GGA-PBEsol predicts that GaAcO₃ (Cm) has a net magnetization of 0.0 μ_B/atom. r²SCAN gives ZnCaK₄Se₄ (I222) an E_f of -1.4 eV per atom. r2SCAN+D4 predicts that MoNO3(AsO4) (C2) has a volume of 14 A^3/atom. r²SCAN gives NaW2O6 (I4/mmm) a crystal density of 7.26 g/cm3, a cohesive energy per atom of 6.12 eV per atom and an electronic DOS g(E_F) of 0.153 per eV per atom. r²SCAN gives PtK₂Br₆ (I4/m) a volume of 31 A^3/atom. In experiments on PtK2Br6 (Fm-3m), the volume is 30.80 Å³/atom (diffraction). r²SCAN gives ScCuS₂ (P3m1) a calculated band gap of 1.1 eV. Experimentally, it has a band gap of 1.8 eV (optical absorption). r2SCAN+D4, averaged at 300 K gives Mo2BTeSe4 (P3m1) an avg. m_h* of 1.20 m_0. r2SCAN+rVV10 predicts that InSeBr (Pmmn) has a splitting between the top two valence bands at the VBM of 0.75 eV, a smallest vertical gap to the next band up among states near the conduction band edge of 0.00 eV, a minimum energy spacing between the highest and second-highest valence bands near the band edge of 0.66 eV and an average in-plane electron effective mass of 0.48 m_0. r²SCAN gives PbCaBa (P4/nmm) an E_f of -0.8 eV per atom. phonons alone in r2SCAN, at 300 K predicts that ZrAs₂ (Pnma) has a mean free path of conduction electrons at 300 K with the r2SCAN meta-GGA of 15.6 nm. r2SCAN+rVV10 predicts that Tl₂Se₃Cl₂ (C2) has a net magnetization of 0.0 μ_B/atom. linear response in r2SCAN gives AlMgLi₄ (Immm) an electron-phonon coupling constant of 0.39. r²SCAN gives Sn₄P₃S (Pm3̄m) an α²F-weighted log-average phonon energy from r2SCAN of 17.0 meV, a r2SCAN London penetration depth λ_L in the clean limit of 43 nm, a ξ_0 (clean limit, r2SCAN) of 92 nm, a superconducting gap variation over the Fermi surface (r2SCAN) of 31 % and a λ⟨ω²⟩ (r2SCAN) of 302 meV². r2SCAN+rVV10 predicts that TaTiLaO₆ (Cm) has a low-frequency dielectric constant of 22. In the lab, TaTiLaO6 (aeschynite, Pnma) shows a static permittivity of 24.4 (ceramic, at microwave frequency). r2SCAN+D4 gives BiCO₂I₃ (P4/mmm) an E_f of -0.7 eV per atom. r2SCAN+rVV10 predicts that Td-WTe₂ has an average 400–700 nm optical absorption per particle volume for a small spherical nanoparticle in water of 6.6 μm² per μm³. r2SCAN+rVV10 predicts that Si2O3F2 (P213) has an orientation-averaged dn/dp of 24.56 10⁻³ per GPa, a largest stress-optical coefficient of 3.4 per TPa, a maximum acousto-optic figure of merit M_2 for longitudinal waves of 5.63 10⁻¹⁵ s³/kg and a largest Brillouin scattering figure of merit n⁷p²/ρv of 116.5 10⁻⁹ m² s/kg. r2SCAN+rVV10 predicts that Cd₂Br₅CN (Cm) has a net magnetization of 0.0 μ_B/atom. r2SCAN+rVV10 predicts that TaCsTe₃ (P6₃/mmc) has a net magnetization of 0.0 μ_B/atom. r2SCAN+rVV10 gives Tl₃YO (P4/nmm) a crystal density of 9.96 g/cm3, an energy relative to competing phases of 31 meV per atom, a cohesive energy per atom of 4.22 eV per atom and an electronic DOS g(E_F) of 0.37 per eV per atom. r²SCAN predicts that ZnPtSr (Pnma) has a net magnetization of 0.0 μ_B/atom. r2SCAN, at 300 K with vibrations gives FeTbC₂ (Amm2) a r2SCAN volume at 300 K including vibrational effects of 12.64 A^3/atom. r²SCAN predicts that Zn2SnGeO6 (R3) has an effective hole mass m_h* along the direction of largest mass of 4.49 m_0, a splitting between the top two valence bands at the VBM of 0.35 eV, a smallest vertical gap to the next band up among states near the conduction band edge of 3.86 eV and a minimum energy spacing between the highest and second-highest valence bands near the band edge of 0.01 eV. HSE06 gives Cs2K4WO6 (P-3m1) a calculated E_g (direct) of 3.41 eV.